First-principles data

[PBEsol] MgCu2SiSSe3 (space group Cm): heat of formation = -0.57 eV/atom
[AM05] double perovskite LiLa2RuO6: max. atomic spin moment ms = 1.810 μ_B [experimental value: ordered moment 2.2 μB (for Ru, give or take 0.2, by neutron diffraction)]
[PBEsol] V5Ir (space group Cmmm): V/N = 13.1 Å^3/atom
[BEEF-vdW] Sc2CuGeO5 (space group P3m1) (remark: doubtful: it includes the strain energy of another functional's geometry): heat of formation = -2.12 eV/atom
[SCAN+rVV10] O (space group R-3m), at a pressure of 1.5 GPa: V/N = 14.1 Å^3/atom
[HSE06+D3] C10H8N2 (space group P21/c), at a pressure of 3 GPa: a = 3.613 Å, lattice parameter b = 8.996 Å, lattice constant c = 10.85 Å, D_calc = 1.471 g/cm3, mean NN distance = 1.160 Å, d_min(N–first shell) = 1.168 Å [experimental value: C10H8N2 (P21/c): a = 3.975, b = 9.263, c = 11.591 Å (100 K, diffraction, on the paper's own axes)]
[LDA] Rb2ReCl6 (space group Fm-3m): net spin moment = 0.33 Bohr magnetons per atom
[PBEsol] AgCd2InS4 (space group I-42m) (remark: without LO-TO splitting): highest Γ-point phonon frequency = 305 1/cm